When AlCo8 (I4/mmm, no. 139) is calculated with EAM (force field), the cell volume per atom is 11.7 A^3/atom. We ran MACE-MPA-0 (machine-learned potential) on Cu2ZrTe3 (C2/m) and found that its cell volume per atom is 25.8 A^3/atom. We ran r2SCAN-L on KHI2 (I4/mcm, no. 140) and found that its cell volume per atom is 34.2 A^3/atom. We ran DFT (PBEsol) on AlAuNb4C2 (P-6m2, no. 187) and found that its cell volume per atom is 14.5 A^3/atom. When Zr3TiO8 (Pm) is calculated with HSE06 hybrid DFT, the cell volume per atom is 13.7 A^3/atom. When In6NiCuPd4 (I4/mmm, no. 139) is calculated with HSE06 hybrid DFT, the cell volume per atom is 17.0 A^3/atom. Experiment gives CdGeP2 (I-42d) a volume of 22.15 Å³/atom (diffraction). When chalcopyrite CdGeP2 (I-42d, no. 122) is calculated with HSE06 hybrid DFT, the cell volume per atom is 22.5 A^3/atom. We ran r2SCAN meta-GGA on Al4NPAs2 (Pmm2) and found that its cell volume per atom is 18.5 A^3/atom.